Calculated properties

Q: What does PBEsol give for CdCoC2O6 [R-3] (remark: doubtful)?
A: The calculated largest gap near E_F is 1.017 eV.

Task: estimate the DD-r²SCANH result for a neutral S-on-Ti antisite in TiS2 [I4/m] (36-atom cell).
Answer: calculated largest gap near E_F 1.085 eV and calculated occupied-unoccupied gap 1.085 eV
Experiment gives undoped TiS2 (1T, P-3m1) a band gap of 0.17 eV.

Task: estimate the RS-DDH result for Fr2GeAs2 [C2/c].
Answer: calculated largest gap near E_F 1.677 eV and calculated occupied-unoccupied gap 1.677 eV

Q: What does mTASK give for Te substituting for Se (site 1 of 2) in epsilon-InSe [P-6m2] (1 in 16)?
A: The calculated largest gap near E_F is 1.649 eV and the calculated occupied-unoccupied gap is 1.649 eV.
Experimentally, undoped InSe (P-6m2) has a band gap of 1.31 eV (4 K, near-band-edge photoluminescence peak).

Task: estimate the HSE06 result for a Pb_Sn center in cubic SnO2 [Pa-3] (on 1 of 8 sublattice sites).
Answer: calculated largest gap near E_F 2.166 eV and calculated occupied-unoccupied gap 2.166 eV
When undoped SnO2 (phase not stated) is measured, the band gap is 3.5 eV (before swift heavy ion irradiation).

Task: estimate the HSE06 result for a Ga_Ge center in Cs3GeF7 [P4/mbm] (on 1 of 4 sublattice sites).
Answer: calculated largest gap near E_F 7.232 eV, calculated occupied-unoccupied gap 0.000 eV, total spin moment m_s of the cell 1 μ_B and largest atomic spin magnetic moment 0.239 μ_B

Q: What does r2SCAN give for V substituting for Sn in Ba3HfSn2O9 [P-3m1] (1 in 6) (remark: doubtful: the run may have ended in a false, metastable or unconverged electronic or spin state)?
A: The calculated largest gap near E_F is 1.956 eV and the calculated occupied-unoccupied gap is 0.000 eV.

Q: What does N12-SX give for Cd substituting for Li in LiCl [F-43m] (1 in 27)?
A: The calculated largest gap near E_F is 4.231 eV, the calculated occupied-unoccupied gap is 0.954 eV, the total spin moment m_s of the cell is 1 μ_B and the largest atomic spin magnetic moment is 0.352 μ_B.
In the lab, undoped LiCl (NaCl structure, Fm-3m) shows a band gap of 9.4 eV.

Q: What does HSE06 give for PbSn3Te4 [Cmmm]?
A: The calculated largest gap near E_F is 0.286 eV and the calculated occupied-unoccupied gap is 0.286 eV.

Q: What does DSH give for a Se_Ge center (site 1 of 2) in GeS2 [Fdd2] (on 1 of 12 sublattice sites)?
A: The calculated largest gap near E_F is 3.377 eV and the calculated occupied-unoccupied gap is 3.377 eV.
In the lab, undoped GeS2 (phase not stated) shows a band gap of 3.4 eV.

Q: What does HSE06 give for a Zn_Fe center in LiLa2FeO6 [R-3] (on 1 of 4 sublattice sites) (remark: not the ground state; doubtful)?
A: The calculated largest gap near E_F is 1.016 eV and the calculated occupied-unoccupied gap is 1.016 eV.

Task: estimate the HSEsol result for a neutral V_Se center in WMo3S6Se2 [Imm2] (cell size N_atoms = 24).
Answer: calculated largest gap near E_F 0.897 eV and calculated occupied-unoccupied gap 0.897 eV

Task: estimate the HSE06 result for a neutral Ar_i center in AgGaSe2 [P-4m2] (cell size N_atoms = 32).
Answer: calculated largest gap near E_F 0.952 eV and calculated occupied-unoccupied gap 0.952 eV
When undoped AgGaSe2 (chalcopyrite, I-42d) is measured, the band gap is 1.8 eV (298 K).

Q: What does HSE06+D3(BJ) give for a Cl_S center (site 1 of 4) in ordered PtS1.6Se0.4 [P-3m1] (on 1 of 24 sublattice sites)?
A: The calculated largest gap near E_F is 0.650 eV and the calculated occupied-unoccupied gap is 0.000 eV.

Task: estimate the HSE06 result for a Fe_Ga center in α-AgGaO2 (on 1 of 13 sublattice sites).
Answer: calculated largest gap near E_F 2.055 eV, calculated occupied-unoccupied gap 2.055 eV, total spin moment m_s of the cell 5 μ_B and largest atomic spin magnetic moment 4.185 μ_B
In experiments on undoped AgGaO2 (3-layer polytype, R-3m), the band gap is 2.5 eV (powder, diffuse reflectance).

Task: estimate the rev-vdW-DF2 result for a neutral V_Bi center (5-fold site) in BiAt [C2/m] (cell size N_atoms = 24).
Answer: calculated largest gap near E_F 0.319 eV and calculated occupied-unoccupied gap 0.000 eV